Calculated properties

Ag5Bi3O12 (R-3, rhombohedral)
functional: r2SCAN meta-GGA
formation enthalpy: -0.5 eV per atom

EuSi3 (I-4m2, tetragonal)
functional: r2SCAN meta-GGA
formation enthalpy: -0.2 eV per atom

AgCsH2 (C2/c, monoclinic)
functional: r2SCAN meta-GGA
average volume per atom: 22 Å³ per atom

Cl6FeKNi (P21/m, monoclinic)
functional: r2SCAN+U+rVV10
density ρ: 2.98 g/cc
E_compound − E_competing phases: 102 meV per atom

Cl7W2 (C2, monoclinic)
functional: r2SCAN+U+rVV10
formation enthalpy: -0.9 eV per atom

Tl2Mn3Se4 (C2/m)
functional: r2SCAN meta-GGA
net magnetization: 0.0 Bohr magnetons per atom

P12Ru4Th (Im-3, cubic)
functional: r2SCAN meta-GGA
formation enthalpy: -0.8 eV per atom

Cs2Ag2MnTe4 (I-4m2)
functional: r2SCAN+rVV10
average volume per atom: 33 Å³ per atom

CN2Zn (R-3m, rhombohedral)
functional: DFT (PBE)
calculated energy gap: 2.1 eV
measured: CN2Zn (I-42d): band gap = 4.32 eV (indirect gap)

Mg2S4Si (I-42m, tetragonal)
functional: HSE06 hybrid DFT
calculated energy gap: 4.8 eV

CrI2 (I41/amd, tetragonal)
functional: r2SCAN+rVV10
net magnetization: 0.0 Bohr magnetons per atom

Co16Si7Zr6 (Fm-3m, cubic)
functional: r2SCAN meta-GGA
maximum local magnetic moment: 1.22 μB
J_s: 0.00 T
magnitude of the spin polarisation P at the Fermi energy: 0.0 %
lowest energy among non-FM spin configurations, referenced to FM: -30 meV per magnetic atom

FeO4Pb (P2/c, monoclinic)
functional: r2SCAN+U
net magnetization: 0.0 Bohr magnetons per atom

GdPb3 (Pm-3m)
functional: r2SCAN meta-GGA
average volume per atom: 29 Å³ per atom
measured: volume = 28.13 Å³/atom (diffraction)

EuH2IO2 (P21/m, monoclinic)
functional: r2SCAN meta-GGA
average volume per atom: 15 Å³ per atom

Cl6Na3Sc (P42/mmc, tetragonal)
functional: r2SCAN+rVV10
net magnetization: 0.0 Bohr magnetons per atom

Cr2NbO6 (P21, monoclinic)
functional: r2SCAN+U
maximum local magnetic moment: 2.16 μB
J_s: 0.62 T
lowest energy among non-FM spin configurations, referenced to FM: 3.6 meV per magnetic atom

CrSe2 (I-42d)
functional: DFT (PBE)
calculated energy gap: 0.0 eV
measured: CrSe2 (1H (trigonal prismatic) monolayer, P63/mmc): band gap = 0.75 eV (monolayer, film, nanostructure, scanning tunneling spectroscopy)

H6Ni2Th (P6/mmm, hexagonal)
functional: r2SCAN meta-GGA
density ρ: 8.23 g/cc
E_compound − E_competing phases: -71 meV per atom
atomization energy per atom: 3.65 eV per atom
electronic density of states at the Fermi level N(E_F): 0.26 per eV per atom

AuF2Na (R-3m, rhombohedral)
functional: HSE06 hybrid DFT
net magnetization: 0.0 Bohr magnetons per atom

BaSr2Ag3P3 (P-62m)
functional: HSE06 hybrid DFT
calculated energy gap: 0.2 eV

CReSm3 (Pmmm, orthorhombic)
functional: DFT (PBEsol)
non-f band gap (PBEsol, valence from the Hubbard-I limit): 0.0 eV

CoF6Fe (P-1, triclinic)
functional: r2SCAN linear response
magnon band width W_mag (linear-response method): 87 meV
θ_CW (linear response): -527 K
spin stiffness D from linear-response theory: 1613 meV Å²
T_C^MFA (linear response): 624 K

ClSeV (I-4m2, tetragonal)
functional: r2SCAN meta-GGA
average volume per atom: 22 Å³ per atom

BaBeSi (P63/mmc)
functional: r2SCAN+rVV10
average volume per atom: 24 Å³ per atom

Cr4Er2O15 (P-3, trigonal)
functional: r2SCAN+U
density ρ: 3.69 g/cc

BiISr (P4/nmm, tetragonal)
functional: HSE06 hybrid DFT
calculated energy gap: 0.0 eV

BaNiSn3 (I4mm, tetragonal)
functional: r2SCAN meta-GGA
average volume per atom: 26 Å³ per atom

CaN2Ti (Pmmn, orthorhombic)
functional: r2SCAN+rVV10
density ρ: 3.64 g/cc
atomization energy per atom: 5.88 eV per atom

AsNa3 (Fm-3m, cubic)
functional: r2SCAN meta-GGA
density ρ: 2.70 g/cc
E_compound − E_competing phases: 43 meV per atom
atomization energy per atom: 2.03 eV per atom
measured: AsNa3 (P63/mmc): density = 2.36 g/cm³

CrF2 (P42/mnm, tetragonal)
functional: r2SCAN meta-GGA
formation enthalpy: -2.7 eV per atom
measured: CrF2 (P21/c): formation enthalpy = -2.62 eV/atom (298 K)

CaGaIn (P63/mmc, hexagonal), NM calculation
functional: r2SCAN meta-GGA
modulus of rigidity (G): 25 GPa
modulus of elasticity: 63 GPa